DFT results

DFT-r2SCAN gives Cd2 S1 Se3 Zn2 (space group Amm2) an E_form of -0.81 eV per atom.
MACE-MPA-0 (machine-learned potential) gives Ag4 Au1 Sn1 (space group C2) a shear modulus (VRH average) of 19.13 GPa, a Hill-averaged Young's modulus of 52.75 GPa, a largest normal-mode wavenumber at the simulation cell's Brillouin-zone center of 133.3 cm⁻¹, an excess enthalpy over a mechanical mixture of R32 Au₅Sn and R32 Ag₅Sn of -25.92 meV/atom, a polycrystalline Poisson's ratio ν (Hill average) of 0.378 and a longitudinal wave velocity of the polycrystalline aggregate of 2.992 km s⁻¹.
DFT-r2SCAN gives CaAlNi4 (space group F-43m) (remark: without LO-TO splitting) a highest-frequency Γ mode without LO–TO splitting of 327 cm⁻¹.
Stillinger-Weber (force field) predicts that Cd4 S1 Se1 Te2 (space group R3m) has a shear modulus (VRH average) of 25.10 GPa, a Hill-averaged Young's modulus of 64.15 GPa, an elastic stiffness constant C11 of 81.97 GPa, an elastic stiffness constant C12 of 31.10 GPa, an elastic stiffness constant C13 of 29.35 GPa and an elastic stiffness constant C33 of 90.27 GPa.
DFT-r2SCAN gives Ga2 S1 Se1 Te1 (space group Cc) a me* of 0.41 m0.
LDA+SOC gives Ca2 Pd1 Se1 (space group R3̄m) a theoretical lowest direct band-gap energy E_dir of 0.413 eV.
DFT-r2SCAN gives Bi1 La1 Rb2 S1 Te3 (space group Pm) a low-frequency dielectric constant of 18.9.
DFT-PBEsol gives Al4SiC4 (space group P63mc) (+1% uniaxial strain along [1-100]) an atomic volume of 11.3 Å³/atom. Measurements on unstrained Al4SiC4 (P63mc) find a volume of 11.20 Å³/atom (298 K, diffraction).
DFT-r2SCAN predicts that S1 Se1 Sn1 (space group I2₁2₁2₁) has a theoretical band gap of 2.00 eV. As measured, S1 Se1 Sn1 (alloy, P-3m1) has a band gap of 1.59 eV (nanostructure, diffuse reflectance).
rMGGAC predicts that SnH4 (space group C2/c) (at 8 GPa) has a theoretical lowest direct band-gap energy E_dir of 4.018 eV.
PET-OMat-S (machine-learned potential) gives Hg1 Mn1 Se1 Te1 (space group P3m1) (remark: not the ground state) an atomic volume of 31.0 Å³/atom.
DFT-r2SCAN predicts that Al1 As3 Ga3 N1 (space group Pmm2) has a mean density of states in a window of roughly ±0.2 eV centred on EF of 0.021 states/eV per atom.
DFT-PBEsol predicts that C1 Ge3 Si2 Sn2 (space group Amm2) has an atomic volume of 21.7 Å³/atom.
DFT-HSE06 predicts that Co2 Si2 Ta1 (space group I4/mmm) has an elastic stiffness constant C33 of 430.0 GPa, an elastic stiffness constant C44 of 122.2 GPa, a polycrystalline Poisson's ratio ν (Hill average) of 0.266, a longitudinal wave velocity of the polycrystalline aggregate of 6.638 km s⁻¹, an aggregate shear-wave velocity VS of 3.751 km s⁻¹ and a Debye characteristic temperature from elastic data of 537.8 K.
DFT-PBEsol gives Rb2 S2 Te1 (space group Cmc2₁) ((001) biaxial strain, ε = +3%) (remark: doubtful) a low-frequency dielectric constant of 11.6.
DD-RSH-CAM gives RbScSe2 (space group P-3m1) (on the lattice of KScSe2) a theoretical band gap of 2.86 eV.
DFT-PBEsol predicts that RhPtAl2 (space group Fm-3m) has an E_form of -0.99 eV per atom.
GW (G0W0@HSE06) gives cubic CdF₂ (-0.75% strain applied along the [111] axis) a theoretical lowest direct band-gap energy E_dir of 7.208 eV. When unstrained CdF2 (Fm-3m) is measured, the smallest direct gap is 8.7 eV.
HSE06+BSE gives Ca2 O7 Sr1 Zr2 (space group I4/mmm) a binding energy Eb of the lowest-energy direct exciton of 0.457 eV and a BSE refractive index at 589 nm of 2.037.
DFT-PBEsol predicts that Mg1 Mo1 N2 (space group P6₃mc) has a theoretical density of 5.755 g/cc, a mean nearest-neighbor separation of 2.027 Å, a unit-cell parameter a of 2.922 Å, a unit-cell parameter c of 11.57 Å and a mean distance between the magnesium site and the 4 closest atoms of 2.082 Å.
DFT (LDA) gives β-GaS (space group P63/mmc) (-2.25% uniaxial strain along [0001], other dimensions held) an E_strained − E_unstrained of 1.631 meV/atom and a σ (uniaxial, tension positive) of -0.896 GPa.
PBEsol+D3(BJ) predicts that Ag1 Cu1 S1 Si1 Te3 Zn1 (space group P1) (remark: doubtful: it includes the strain energy of another functional's geometry) has an excess enthalpy over a mechanical mixture of Cm Cu₂ZnSiSTe₃ and Cm Ag₂ZnSiSTe₃ of 2.974 meV/atom.
PET-OMAD-S (machine-learned potential) gives C1 Zr2 (space group R3̄m) an atomic volume of 16.9 Å³/atom.
DFT-r2SCAN predicts that V3GaO8 (space group Cm) has a lowest zone-centre optic mode frequency (negative when imaginary) of -110.1 cm⁻¹.
RPA@r2SCAN predicts that BaSrOsH6 (space group F-43m) has an excess enthalpy over a mechanical mixture of Fm3̄m Ba₂OsH₆ and Fm3̄m Sr₂OsH₆ of 13.04 meV/atom.
HSE03 gives wurtzite BeS a theoretical lowest direct band-gap energy E_dir of 6.022 eV.
DFT-r2SCAN gives Ti2 W3 (space group R3̄m) ((0001) biaxial strain, ε = +2%) a unit-cell parameter a of 4.574 Å, a unit-cell parameter c of 13.44 Å, a theoretical density of 13.24 g/cc, a mean nearest-neighbor separation of 2.665 Å, a shortest W nearest-neighbour distance of 2.597 Å and a d_max from W to its first coordination shell of 2.804 Å.
r2SCAN+SOC gives In2 S1 Si1 (space group R3̄m) an atomic volume of 21.8 Å³/atom.
PET-OMAD-S (machine-learned potential) gives Ag1 Pb1 S2 Se1 Y1 (space group Cmcm) (at the lattice parameters of BaYAgS₂Se) (remark: without LO-TO splitting) a highest-frequency Γ mode without LO–TO splitting of 256 cm⁻¹.
HSEsol+SOC gives SrPt3Ga2 (space group P6/mmm) a mean density of states in a window of roughly ±0.2 eV centred on EF of 0.213 states/eV per atom.
DFT-PBEsol predicts that MoNiAl2 (space group Fm-3m) (+3% biaxial strain in the (001) plane, other dimensions held) has a lowest zone-centre optic mode frequency (negative when imaginary) of 152.1 cm⁻¹, a basal-plane ρe-ph at room temperature of 46.67 μΩ-cm, a phonon-induced electrical resistivity in the c direction at room temperature of 54.19 μΩ-cm, an electron-phonon mass enhancement parameter λ of 1.238 and an electronic mean free path at room temperature of 1.719 nm.
DFT-PBEsol predicts that Ca1 Mg2 O8 P2 (space group P3̄) has a bulk modulus B0 of 87 GPa.